Calculated properties

KNaTiF$_6$ (space group P312), neutral point defect K$_\text{i}$, 27-atom cell
functional: HLE16
computed max. energy gap near E$_F$: 4.463 eV
computed HOMO-LUMO gap: 0.000 eV

TiSi$_3$C$_4$ (space group P3m1), point defect P$_\text{C}$ (site 4 of 8), 12.5% P
functional: DFT-HSE06
remark: doubtful: the moment doesn't fit the electron count, so bands are partly filled on this k-mesh
computed max. energy gap near E$_F$: 0.831 eV
computed HOMO-LUMO gap: 0.000 eV
M$_{tot}$ per cell: 0.625 Bohr magnetons
maximum site-projected spin moment: 0.186 Bohr magnetons

BiSF, point defect O$_\text{S}$ in a sheet, 25% O
functional: DFT-PBEsol
computed max. energy gap near E$_F$: 1.673 eV
computed HOMO-LUMO gap: 1.673 eV

InGa5Al2N8 (space group P-42m)
functional: DFT-HSE06
computed max. energy gap near E$_F$: 3.089 eV
computed HOMO-LUMO gap: 3.089 eV

KN$_2$O$_2$SF$_5$ (space group P2$_1$/m), point defect P$_\text{N}$ (2-fold site), 1 in 8
functional: DFT (LDA)
computed max. energy gap near E$_F$: 2.169 eV
computed HOMO-LUMO gap: 2.169 eV

SrCaMgPAs (space group Cmc21), neutral Sr vacancy, 60-atom cell
functional: DFT (LDA)
computed max. energy gap near E$_F$: 1.141 eV
computed HOMO-LUMO gap: 0.000 eV

SiC (space group P3m1), Be substituting for Si (site 1 of 5), 5% Be
functional: DFT-PBEsol
computed max. energy gap near E$_F$: 1.491 eV
computed HOMO-LUMO gap: 0.000 eV
observed: undoped SiC (hexagonal, P63mc): band gap = 2.86 eV (single crystal)

ZrSn$_3$S$_4$Se$_4$ (space group C2/m)
functional: DFT-HSE06
computed max. energy gap near E$_F$: 0.807 eV
computed HOMO-LUMO gap: 0.807 eV

InGa$_3$Al$_4$As$_8$ (space group C2), neutral point defect Al$_\text{Ga}$ (site 1 of 2), 32-atom cell
functional: vdW-DF-C09
computed max. energy gap near E$_F$: 0.912 eV
computed HOMO-LUMO gap: 0.912 eV

post-perovskite MgSiO$_3$, point defect Pt$_\text{Si}$, 16.7% Pt
functional: DFT-HSE06
computed max. energy gap near E$_F$: 4.369 eV
computed HOMO-LUMO gap: 4.369 eV
observed: undoped MgSiO3 (enstatite, Pbca): band gap = 8.8 eV (300 K, normal-incidence specular reflectance)

NaLiBe$_2$P$_2$ (space group P-3m1), neutral point defect V$_\text{Na}$, 54-atom cell
functional: DFT-r2SCAN
computed max. energy gap near E$_F$: 1.949 eV
computed HOMO-LUMO gap: 0.000 eV

TiSn3S6Se2 (space group P-3m1), neutral Se vacancy, 36-atom cell
functional: rVV10
remark: doubtful: the cells may differ in a second way, such as a distortion that only some of them made, so their differences needn't come from the stated change
computed max. energy gap near E$_F$: 0.334 eV
computed HOMO-LUMO gap: 0.334 eV

MgZnHfO$_4$ (space group Imma), neutral point defect Mg$_\text{Hf}$, 28-atom cell
functional: r²SCAN+D3(BJ)
computed max. energy gap near E$_F$: 3.848 eV
computed HOMO-LUMO gap: 0.000 eV

LiMnSb (space group P4/nmm), point defect Sn$_\text{Sb}$, 1 in 8
functional: DFT-HSE06
computed max. energy gap near E$_F$: 0.738 eV
computed HOMO-LUMO gap: 0.000 eV

YMoN$_3$ (space group C2/c), vanadium substitutional on molybdenum, 1 in 8
functional: DFT-PBEsol
computed max. energy gap near E$_F$: 1.990 eV
computed HOMO-LUMO gap: 0.000 eV

LaHCl2 (space group P63/mmc)
functional: HSE06+D3(BJ)
computed max. energy gap near E$_F$: 5.699 eV
computed HOMO-LUMO gap: 5.699 eV

ZnAl$_6$SnN$_8$ (space group P-42m), point defect Ga$_\text{Al}$ (site 3 of 3), 1 in 12
functional: DFT (LDA)
computed max. energy gap near E$_F$: 2.031 eV
computed HOMO-LUMO gap: 2.031 eV

K$_2$TlAsCl$_6$ (space group R3)
functional: DD-r²SCANH
computed max. energy gap near E$_F$: 3.808 eV
computed HOMO-LUMO gap: 3.808 eV

Ba3AlN3 (space group P63/m), neutral Al vacancy, 42-atom cell
functional: vdW-DF-cx
remark: doubtful
computed max. energy gap near E$_F$: 0.211 eV

Cd$_2$Zn$_3$S$_3$Se$_2$ (space group Cm), neutral point defect V$_\text{S}$ (next to 1 Cd and 3 Zn), 30-atom cell
functional: DFT-HSE06
computed max. energy gap near E$_F$: 1.946 eV
computed HOMO-LUMO gap: 1.946 eV

CaLaPTe (space group R3m), neutral point defect La$_\text{Ca}$, 28-atom cell
functional: DFT-HSE06
computed max. energy gap near E$_F$: 1.163 eV
computed HOMO-LUMO gap: 0.000 eV

Ca$_3$BSbO$_3$ (space group P6$_3$/mmc)
functional: DFT-HSE06
computed max. energy gap near E$_F$: 2.888 eV
computed HOMO-LUMO gap: 2.888 eV

KLaSiSe$_4$ (space group P2$_1$)
functional: DFT-PBEsol
computed max. energy gap near E$_F$: 2.083 eV
computed HOMO-LUMO gap: 2.083 eV

tetradymite-type Sb2SeTe2 (space group R-3m), Al substituting for Sb, 7.14% Al
functional: HISS+SOC
computed max. energy gap near E$_F$: 0.558 eV
computed HOMO-LUMO gap: 0.558 eV
observed: undoped Sb2SeTe2 (R-3m): band gap = 0.34 eV (296 K, optical transmission)